With HLE17, we obtain for a sheet of YZnPS an electron affinity χ of 6.03 eV. With DFT (PBEsol), we obtain for BaIr2Sn2 (P4/nmm, no. 129) a bulk elastic modulus of 109 GPa. Calculations on LaRhNiSnAs(100) (P4/nmm, no. 129) (8.6 Å thick layer) with DFT (r2SCAN) yield an average nearest-neighbour interatomic distance of 2.541 Å, a film thickness t from the outermost nuclear positions of 7.148 Å and a shortest nearest-neighbor distance of 2.310 Å. With DFT (PBEsol), we obtain for Mo replacing Ti (Mo_Ti) (site 3 of 3) in Ti3W3Al2C4 (P3m1, no. 156) (16.7% Mo substitution) an electronic DOS in a window of about ±0.4 eV centered on the Fermi energy of 0.481 states/eV per atom. Calculations on Cu substituting for Fe in MnFe2Ni2 (R-3m) (1 in 14) with DFT (r2SCAN) yield a substitution energy E_sub of 0.03 eV. With hybrid DFT (HSE06), we obtain for the (110) surface of Sr2P2O7 (C2/m) (17.0 Å film) a surface energy γ of 0.51 J m-2. Calculations on Mg2ZnIn8 (P4/mmm, no. 123) with N12 yield an electronic DOS in a window of about ±0.4 eV centered on the Fermi energy of 0.439 states/eV per atom. With PBEsol+DMFT, we obtain for a neutral vacancy on the Ga sublattice (V_Ga) (site 3 of 3) in HfFe6Ga6 (Immm, no. 71) (26-atom supercell) a maximum PM-phase persistent d-shell moment of 1.756 Bohr magnetons and a largest instantaneous d-shell moment m_inst of 2.314 Bohr magnetons. Calculations on YScCu(110) (I4mm, no. 107) (7.0 Å thick layer) with hybrid DFT (HSE06) (remark: doubtful: it includes the strain energy of another functional's geometry) yield a surface energy γ of 1.13 J m-2. With DFT (r2SCAN), we obtain for AgSn4Se5(100) (I4/m, no. 87) (9.2 Å thick layer) a surface energy γ of 0.24 J m-2. With DFT (r2SCAN), we obtain for Y substituting for Np in NpN (Fm-3m) (1 in 16) an electronic DOS in a window of about ±0.4 eV centered on the Fermi energy of 0.875 states/eV per atom, a spin polarisation in the vicinity of the Fermi level of 60.14 %, a cell spin magnetic moment of 54.79 Bohr magnetons and a maximum spin magnetic moment on a single atom of 3.103 Bohr magnetons. With rev-vdW-DF2, we obtain for W3Se4STe (Cm) a hole conductivity effective mass (directional harmonic mean) of 0.952 m0 and a ΔE_mix vs. Cm W3Se5Te and Cm W3S5Te of 0.241 meV atom⁻¹. With optB88-vdW, we obtain for Sb replacing Bi (Sb_Bi) in tetradymite-type Bi2Te2Se (on 1 of 14 sublattice sites) a substitution energy E_sub of 0.35 eV. With DFT (PBEsol), we obtain for the (010) surface of TiNbRu3Al (Amm2) (4.3 Å film) a surface energy γ of 2.59 J m-2. Calculations on Cu2ZnSiSSe3(010) (Cm, no. 8) (11.5 Å thick layer) with PET-OMat-S (machine-learned potential) yield a surface energy γ of 0.43 J m-2. With r²SCAN+D3(BJ), we obtain for Si replacing N (Si_N) (site 6 of 8) in YScN2 (Pmm2, no. 25) (on 1 of 16 sublattice sites) a calculated HOMO-LUMO gap of 0.000 eV. Calculations on Pt substituting for Rh in Rb2K2RhO4 (C2/m) (1 in 4) with r²SCAN0 (remark: doubtful) yield a calculated largest spacing between adjacent energy levels near the Fermi level of 2.208 eV. With PET-OMat-S (machine-learned potential), we obtain for the (101) surface of Sc5Au4In (P4/mmm) (13.2 Å film) a surface energy γ of 1.24 J m-2. With DFT (PBEsol), we obtain for MgPt7 (Fm-3m) an electronic DOS in a window of about ±0.4 eV centered on the Fermi energy of 1.007 states/eV per atom. Calculations on V2WSi6(001) (C222, no. 21) (12.7 Å thick layer) with r²SCAN+SOC yield a surface energy γ of 2.11 J m-2. Experiment gives TiC (Fm-3m) a = 4.329 Å (fcc). With DFT (PBEsol), we obtain for rock-salt TiC an a-axis lattice constant of 4.293 Å. In the lab, undoped CuGeO3 (Pmma) shows an optical gap of 3.5 eV (roughly, at an unstated temperature, from the absorption edge). Calculations on Bi substituting for Ge in orthorhombic CuGeO3 (Pmma) (12.5% Bi) with GW (G₀W₀@HSE06) (remark: not the ground state; doubtful) yield a calculated largest spacing between adjacent energy levels near the Fermi level of 2.480 eV. Experimentally, undoped RuAl2 (Fddd) has a band gap of 0.3 eV (polycrystal, 95% dense, Arrhenius fit of resistivity above 500 K). Calculations on Ag substituting for Al in RuAl2 (Fddd) (1 in 16) with hybrid DFT (HSE06) yield a calculated largest spacing between adjacent energy levels near the Fermi level of 0.239 eV and a calculated HOMO-LUMO gap of 0.000 eV. Calculations on Sb substituting for Ca in CaMnF6 (Fm-3m) (1 in 4) with DD-RSH-CAM yield a calculated largest spacing between adjacent energy levels near the Fermi level of 9.322 eV, a calculated HOMO-LUMO gap of 9.322 eV, a cell spin magnetic moment of 15 Bohr magnetons and a maximum spin magnetic moment on a single atom of 3.874 Bohr magnetons.